First-principles data

rhombohedral tungsten diboride (WB<sub>2</sub>) (R-3m, #166) | GGA-PBEsol | frequency of the lowest Γ-point optical mode (negative values denote imaginary frequencies): 139.5 cm^-1
tetragonal Tl<sub>4</sub>BiSb<sub>3</sub> (I4/mmm, #139) | r2SCAN+D3(BJ) (remark: doubtful: it relaxed to a cell whose proportions differ from the given one's by over 8%) | B<sub>0</sub>: 42 GPa
monoclinic yttrium(III) oxide | WC (remark: doubtful: it includes the strain energy of another functional's geometry) | ΔE<sub>f</sub>: -3.8 eV/atom [experiment: Y2O3 (cubic, Ia-3): formation enthalpy -455.4 kcal/mol (298 K)]
orthorhombic Nb<sub>2</sub>PdSi<sub>2</sub> (Immm, #71), +1.5% strain along [100], no Poisson relaxation | r²SCAN | average nearest-neighbour interatomic distance: 2.505 Å | shortest Nb–X distance (X in the first shell): 2.715 Å | maximum distance from Nb to its first-shell neighbors: 3.337 Å
monoclinic Cs<sub>2</sub>KCo<sub>3</sub>Se<sub>6</sub> (C2/m, #12), +2.4% isotropic strain within the (100) plane | evGW0@r2SCAN | calculated min. direct gap: 1.735 eV
BeAg2TiS4 (#121), -2% uniaxial strain along [100] | r²SCAN | E<sub>strained</sub> − E<sub>unstrained</sub>: 0.943 meV/atom | uniaxial stress σ (positive in tension): -0.727 GPa
SrMgAg2Si2 (P-3m1) | HSEsol | calculated energy gap: 0.0 eV
trigonal Hg<sub>3</sub>Zn<sub>5</sub>S<sub>5</sub>Se<sub>3</sub> (P3m1, #156), +2.4% equibiaxial strain in (0001), other strain components zero | HSE | calculated energy gap: 0.8 eV
trigonal Pd<sub>2</sub>Cd<sub>3</sub> (P-3m1, #164) | HISS | frequency of the lowest Γ-point optical mode (negative values denote imaginary frequencies): 82.17 cm^-1
trigonal In<sub>2</sub>GaAsSb<sub>2</sub> (P3m1, #156) | r2SCAN+SOC | ΔE<sub>f</sub>: -0.3 eV/atom
cubic AlNi<sub>4</sub>Sb (F-43m, #216) | PBEsol+DMFT | largest persistent d-electron local moment in the paramagnet: 0.109 μB | largest instantaneous d-shell magnetic moment: 1.005 μB | mass enhancement factor: 1.565
rhombohedral Hf<sub>2</sub>CSe (R3m, #160) | optB88-vdW | ΔE<sub>f</sub>: -1.2 eV/atom
ZrAuGe (P-6m2) | PET-OMAD-S (machine-learned potential) | ΔE<sub>f</sub>: -0.6 eV/atom
Rb2Cd2H4ClF (I4/mmm), on the lattice of Rb2Mg2H4ClF | r2SCAN+SOC | calculated energy gap: 0.0 eV
tetragonal HgInGaTe<sub>4</sub> (I-4, #82) | GGA-PBEsol | theoretical density: 6.523 g/cm^3 | average nearest-neighbour interatomic distance: 2.689 Å | unit-cell parameter a: 6.120 Å | cell parameter along the c axis: 12.17 Å | average of the 4 shortest interatomic distances from the Hg site: 2.827 Å
L12 CrPd<sub>3</sub> (Pm-3m, #221) | HSEsol (remark: not the ground state; without LO-TO splitting) | highest Γ-point phonon frequency: 214 cm^-1
monoclinic Ti<sub>2</sub>Cu (P2<sub>1</sub>/m, #11) | PET-MAD-S 1.6 (machine-learned potential) (remark: doubtful) | ΔE<sub>f</sub>: -0.1 eV/atom [experiment: Ti2Cu (I4/mmm): formation enthalpy -24.6 kJ/mol (calorimetry)]
BaSr3N4Cl2 (P1) | r²SCAN | volume: 21 Å^3/atom
cubic RhNiCu<sub>2</sub> (Fm-3m, #225) | GGA-PBEsol | largest on-site spin moment: 0.605 μB | isotropically averaged Drude plasma energy: 4.720 eV | direction-averaged resistivity scaling figure of merit (ρ<sub>0λ</sub>): 7.457 10⁻¹⁶ Ω m²
orthorhombic niobium disilicide (NbSi<sub>2</sub>) (Cmcm, #63) | r²SCAN | theoretical density: 5.495 g/cm^3 | average nearest-neighbour interatomic distance: 2.516 Å | unit-cell parameter a: 3.542 Å | cell parameter along the c axis: 3.568 Å | average of the 10 shortest interatomic distances from the Nb site: 2.712 Å [experiment: NbSi2 (hexagonal, P6222): density 5.5 g/cm³]
gamma-Ge3N4 (Fd-3m) | PET-OMat-S (machine-learned potential) | ΔE<sub>f</sub>: 0.0 eV/atom [experiment: Ge3N4 (phase not stated): formation enthalpy -15.1 kcal/mol (298 K)]
K3AgC4N4 (R3c) | PET-OMat-S (machine-learned potential) | volume: 21 Å^3/atom
monoclinic Zn<sub>3</sub>Sn<sub>3</sub>Sb<sub>4</sub>P<sub>2</sub> (Cm, #8) | r²SCAN | ΔE<sub>f</sub>: -0.1 eV/atom
rhombohedral LiLaTe<sub>2</sub> (R-3m, #166) | PET-OMat-S+D3(BJ) (machine-learned potential) | ΔE<sub>f</sub>: -1.4 eV/atom